Calculated properties

Within DFT-r2SCAN, BaCu in R-3m is found to have a volume of 35.9 Å³ per atom.

Within r2SCAN+rVV10, Ba4Ge4H in Pmmn is found to have a volume of 29.3 Å³ per atom.

Within r2SCAN+rVV10, BSe in P63mc is found to have a volume of 16.3 Å³ per atom.

BaBr2·2H2O in P4/nmm was studied in DFT-r2SCAN, where its volume equals 17.2 Å³ per atom.

Within DFT-r2SCAN, HgSrO2 in R-3m is found to have a volume of 20.2 Å³ per atom. Measurements on HgSrO2 (P3221) find a volume of 20.14 Å³/atom (diffraction).

Na3LuCl6 in P21/c was studied in r2SCAN+rVV10, where its volume equals 23.8 Å³ per atom.

Within r2SCAN+rVV10, PdTe3 in R-3m is found to have a volume of 25.9 Å³ per atom.

Within DFT-r2SCAN, Al8Pd4Y in I4/mmm is found to have a volume of 16.0 Å³ per atom.

ZnCaO2 in Pnma was studied in DFT-r2SCAN, where its volume equals 11.9 Å³ per atom.

Within DFT-r2SCAN, Al6TbLa2 in C2/m is found to have a volume of 23.2 Å³ per atom.

Within DFT-r2SCAN, PaNiGa5 in P4/mmm is found to have a volume of 17.4 Å³ per atom.

Within r2SCAN+rVV10, PaAg3Te4 in P-43m is found to have a volume of 34.3 Å³ per atom.

Within DFT-r2SCAN, Ir2Ru2B3 in R3m is found to have a volume of 10.9 Å³ per atom.

Rh2CsP2 in I4/mmm was studied in DFT-r2SCAN, where its volume equals 22.3 Å³ per atom.

Lu2Ni2I in P63/mmc was studied in r2SCAN+rVV10, where its volume equals 21.7 Å³ per atom.

Within DFT-r2SCAN, Mg2NF in I4_1/amd is found to have a volume of 10.9 Å³ per atom. Measurements on it find a volume of 11.00 Å³/atom (diffraction).

Within DFT-r2SCAN, GaKF4 in P4/mmm is found to have a volume of 15.0 Å³ per atom. In the lab, GaKF4 (Pnma) shows a volume of 14.56 Å³/atom (diffraction).

Within DFT-r2SCAN, InNi2MgY4 in Amm2 is found to have a volume of 24.0 Å³ per atom.

Ac2GdLaO6 in Pm was studied in DFT-r2SCAN, where its volume equals 16.9 Å³ per atom.

Cs2Ge2O3 in Pnma was studied in DFT-r2SCAN, where its volume equals 23.6 Å³ per atom.

InPdCl7 in C222 was studied in r2SCAN+rVV10, where its volume equals 28.4 Å³ per atom.

chalcopyrite AlCuTe2 was studied in HSE06+D3, where its volume equals 26.3 Å³ per atom.

Within r2SCAN+rVV10, Al2BaTe4 in P4/nbm is found to have a volume of 35.0 Å³ per atom. Experimentally, it has a volume of 34.77 Å³/atom (diffraction).

Within r2SCAN+U, Sr4CoNbO8 in Cmmm is found to have a volume of 13.4 Å³ per atom.

Within DFT-PBE, Sn2Au11Ba5Cs2 in R-3m is found to have a volume of 32.9 Å³ per atom.

Within DFT-r2SCAN, Ti2Nd2O7 pyrochlore is found to have a volume of 12.5 Å³ per atom. As measured, Ti2Nd2O7 (P21) has a volume of 12.26 Å³/atom (293 K, diffraction).

CdTl2Cl4 in P2_1 was studied in r2SCAN+rVV10, where its volume equals 30.4 Å³ per atom.

Be15CdS16 in I-43m was studied in DFT-r2SCAN, where its volume equals 15.0 Å³ per atom.

Zn5TeSe4 in I-4m2 was studied in r2SCAN+rVV10, where its volume equals 23.5 Å³ per atom.

PbMnO3 in Pm-3m was studied in r2SCAN+U, where its volume equals 11.4 Å³ per atom.

antiperovskite La3InO in Pm-3m was studied in optB86b-vdW, where its volume equals 25.6 Å³ per atom.

Within DFT-r2SCAN, Tm2Si2O7 in C2/m is found to have a volume of 12.6 Å³ per atom. When it is measured, the volume is 12.69 Å³/atom (293 K, diffraction).